DFT results

| Crystal | Space group | Case | lab value | Functional | Remark | Result |
|---|---|---|---|---|---|---|
| Rb3SeO4F | P-43m, cubic | - | - | HSE06 | - | average volume per atom 21.7 A^3/atom |
| SiP | C2/m, monoclinic | +1.5% axial strain in the [010] direction | unstrained SiP (Cmc21): highest zone-centre phonon = 554 cm⁻¹ (polarised Raman) | rVV10 | without LO-TO splitting | highest optical phonon frequency at Γ 522 cm⁻¹ |
| Sc2InS | C2/m, monoclinic | - | - | HSE06 | - | average volume per atom 20.8 A^3/atom |
| PdSe2F | C2221, orthorhombic | +2% axial strain in the [100] direction | - | HSE06 | - | computed band gap 0.00 eV |
| DyIrSi3 | I4mm, tetragonal | - | - | r2SCAN | doubtful: the cells may be in different spin or electronic states, so their differences needn't come from the stated change | total magnetic moment per atom 0.92 Bohr magnetons per atom |
| LiThNSe | R-3m, rhombohedral | shear strain of +2.25% between the [11-20] and [1-100] directions | - | MGGAC | - | computed smallest direct gap 2.498 eV |
| SrCaMg4Ga2Sn2 | Amm2 | - | - | HSE06 | - | computed band gap 0.00 eV |
| GdTeF | P4/nmm, tetragonal | - | - | PBEsol | - | lowest ω_opt(Γ) (< 0 if imaginary) 71.35 cm⁻¹ |
| CdHgZn2Se4 | Cm, monoclinic | +1% axial strain in the [100] direction | - | PBEsol | - | lowest ω_opt(Γ) (< 0 if imaginary) 24.29 cm⁻¹ |
| wurtzite BP | P63mc | +3% uniaxial strain along [11-20] | unstrained BP (F-43m): band gap = 2.0 eV (300 K) | GW (G0W0@HSE06) | - | computed band gap 1.56 eV |
| HfRuPdGa | I-4m2, tetragonal | - | - | HSE06 | - | stiffness matrix element C13 160.7 GPa; stiffness matrix element C33 265.3 GPa; stiffness matrix element C44 93.60 GPa; Poisson's ratio (Voigt–Reuss–Hill average) 0.323; vL (polycrystal) 4.945 km s⁻¹; aggregate shear-wave velocity VS 2.531 km s⁻¹ |
| Mg2SnS3O | Cm, monoclinic | shear strain of +1.8% between the [001] and [010] directions | - | r2SCAN | - | computed band gap 0.76 eV |